Simulation summary

According to r²SCAN+U, Hg3MoO6 (space group R-3) has a calculated E_gap of 1.78 eV.
According to HSE06 with independent particles, zinc-blende GaP (space group F-43m) (wavelength: 689) has a linear absorption coefficient at a wavelength of 689 nm from HSE06 hybrid-functional bands of 0 per μm and a HSE06 high-frequency dielectric constant in the independent-particle approximation of 8.24. In experiments on it, the electronic permittivity is 9.11 (zincblende, 300 K, derived from refractive index data).
At the HSE06 hybrid DFT level, SrIn2AsP (space group P-3m1) shows a calculated E_gap of 0.65 eV.
According to r2SCAN meta-GGA, VB2AsO8 (space group P-4) has a min. optical phonon freq. of 68 1/cm and a spectral width with ε′ < 0 between 770 and 1250 cm⁻¹ of 196 1/cm.
According to Boltzmann equation in r²SCAN, Li2MgS2 (lithium magnesium sulfide) (space group P-3m1) (temperature: 300, grain: 20) has an orientation-averaged phonon thermal conductivity at 300 K from r²SCAN Boltzmann transport calculations of 6.31 W m-1 K-1, a lattice thermal conductivity along the least conductive direction at 300 K (BTE, r2SCAN) of 6.26 W m-1 K-1, a lattice thermal conductivity anisotropy ratio κ_max/κ_min at 300 K (BTE, r2SCAN) of 1.02, a mean phonon Γ/ω at 300 K (r2SCAN BTE) of 1.99 %, a wave-like tunneling fraction of the lattice thermal conductivity at 300 K from the Boltzmann transport equation with r2SCAN of 3.74 % and a r2SCAN orientationally averaged lattice thermal conductivity κ_lat for 20 nm grains at 300 K of 3.5 W m-1 K-1.
According to r²SCAN+U, LiTiO2 (lithium titanium oxide) (space group Fddd) has a magnetic moment per atom of 0.00 μ_B/atom.
According to r²SCAN0, LaAlF6 (space group R-3m) has a calculated direct band gap of 10.32 eV, a density ρ of 5.12 g/cm3 and an energy above the lowest-energy combination of other phases of 39 meV per atom.
At the PBEsol, on the structure from r²SCANh level, Tm2W3O12 (space group Pba2) shows an ε∞ (PBEsol) of 3.32.
At the r²SCAN+rVV10, for the best-conducting or the mean polarisation level, KB4N4 (space group P-6m2) shows a photon energy at which the interband ε2 reaches 1 for the best-conducting or the mean polarization of 5.26 eV and a ħω_p of the lowest plasmon (most conductive polarisation or polarisation average) of 1.79 eV.
According to r2SCAN meta-GGA, MgZn3GaAsSe4 (space group R3m) has a heat of formation of -0.87 eV per atom.
According to r2SCAN meta-GGA, Ti2NbCd3 intermetallic (space group Amm2) has a magnetic moment per atom of 0.00 μ_B/atom.
At the HSE06 with spin-orbit coupling level, Ga16W2O24Se3S (space group Cm) shows a HSE06 spin-splitting energy ΔE at the CBM of 204 meV, an Eg (HSE06+SOC) of 1.77 eV, a valence-band-edge spin splitting calculated with HSE06 of 521 meV, a HSE06+SOC band gap indirectness (E_dir − Eg) of 0.03 eV and a valley splitting at the valence band maximum (HSE06) of 521 meV.
At the r²SCAN+rVV10 level, a (11-1) slab of ordered CdAs0.25P0.75 (space group P2_1) shows a surface formation energy of 0.75 J/m2.
At the r2SCAN meta-GGA level, Co4PtGa5 intermetallic (space group P4/m) shows a shear modulus of 77 GPa and a tensile modulus of 203 GPa.
At the r²SCAN+rVV10 level, clausthalite (PbSe) shows a volume per atom of 28.9 Å³/atom. As measured, PbSe (Fm-3m) has a volume of 28.67 Å³/atom (298 K, diffraction).
According to r²SCAN+U+rVV10, harmonic, LiCu2O3 (lithium copper oxide) (space group Immm) has a lowest optical phonon frequency at Γ from r2SCAN+U (negative if imaginary) of 196 1/cm, a highest Γ-point phonon frequency without LO-TO splitting (r2SCAN+U) of 524 1/cm, a min ωph(q) over cell-doubling q (r2SCAN+U, < 0 if imaginary) of -302 1/cm, a lowest phonon frequency ω_min in r2SCAN+U (negative if imaginary, otherwise set to 0) of -305 1/cm and a maximum phonon frequency ω_max calculated with r²SCAN+U of 537 1/cm.
At the r²SCAN+U level, GdMo5O8 (space group P21/c) shows a magnetic moment per atom of 0.00 μ_B/atom.
According to HSE06 hybrid DFT, Ag3Ge2Si3P6 (space group I-43m) has a calculated direct band gap of 0.91 eV.
According to r²SCAN with independent particles and HSE06's gap, at long wavelengths, ordered Ga0.5Al1.5Te3 (space group Pm) (gap: HSE06, wavelength: 589, thickness: 500) has a long-wavelength refractive index (IPA) of 2.72 and a static birefringence Δn (IPA) of 0.078.
At the strained cells' stresses (r²SCAN+rVV10) level, CdSb2 (cadmium antimonide) (space group P2_1/c) shows a longitudinal modulus used as AMSET input of 59 GPa.
At the r2SCAN meta-GGA level, CuNb3O8 (copper niobium oxide) (space group P2_1/c) shows a magnetic moment per atom of 0.00 μ_B/atom.
At the r²SCAN+rVV10 level, a (22-1) slab of NaMg2BiSe (sodium magnesium bismuth selenide) (space group P2_1/c) shows a surface formation energy of 0.48 J/m2.
At the r2SCAN meta-GGA level, CaNi2Al8 intermetallic (space group Pbam) shows a volume per atom of 16.1 Å³/atom.
At the HSE06 hybrid DFT level, ordered InAs0.2P0.8 (space group I-4) shows a calculated E_gap of 1.21 eV.
According to HSE06 hybrid DFT, CaMg2N2 (calcium magnesium nitride) (space group P-3m1) has a calculated direct band gap of 3.27 eV, a density ρ of 2.97 g/cm3 and an energy above the lowest-energy combination of other phases of -46 meV per atom. In the lab, it shows a band gap of 3.2 eV (trigonal P-3m1, powder, 300 K, diffuse reflectance).
According to r2SCAN meta-GGA, Sc2InN (space group P63/mmc) has an electrical resistivity of a square nanowire 8 nm wide at 300 K (r2SCAN) of 25.0 μΩ cm.
According to r²SCAN+rVV10, a (001) slab of PbFCl-type NdOCl (remark: 4f levels left out) has an ionization energy of 7.50 eV.
According to r2SCAN meta-GGA, Lu4Al2O9 (space group P21/c) has a calculated E_gap of 4.59 eV.
According to r²SCAN+rVV10, Mg3ZnO2(NO3)(OH)3 (space group P2_1) has a volume per atom of 9.4 Å³/atom.
At the HSE06+D3 level, ZrI2 (zirconium iodide) (space group P6_3/mmc) shows a calculated E_gap of 0.70 eV. Experiment gives ZrI2 (α (β-MoTe2 type), P21/m) a band gap of 0.1 eV (approximate, electrical).
At the r2SCAN meta-GGA level, Hf5Al6C9 (hafnium aluminum carbide) (space group R-3m) shows a shear modulus of 172 GPa and a tensile modulus of 405 GPa.
According to Boltzmann equation in r²SCAN+rVV10, Cs4Hg3ZnGa4Te12 (space group C2/c) (temperature: 300) has an orientation-averaged phonon thermal conductivity at 300 K from r²SCAN Boltzmann transport calculations of 0.34 W m-1 K-1, a lattice thermal conductivity along the least conductive direction at 300 K (BTE, r2SCAN) of 0.22 W m-1 K-1, a lattice thermal conductivity anisotropy ratio κ_max/κ_min at 300 K (BTE, r2SCAN) of 1.99, a mean relative phonon linewidth at 300 K (dispersion-corrected r2SCAN) of 4.2 % and an off-diagonal share of the phonon thermal conductivity at 300 K (r2SCAN including dispersion interactions) of 38 %.